Computed values

ordered Mg0.25Cd0.75S (No. 160), -4.5% biaxial strain in the (10-10) plane, other dimensions held; DFT-PBEsol; lowest optical phonon at the zone centre (negative if imaginary): 23.19 cm⁻¹
cesium hexafluoroaurate (No. 166), +0.5% biaxial strain in the (0001) plane; PET-MAD-S 1.6 (machine-learned potential) (remark: without LO-TO splitting); highest zone-center phonon: 614 cm-1 [experiment: unstrained CsAuF6 (R-3): highest zone-centre phonon = 640 cm⁻¹ (powder, infrared absorption)]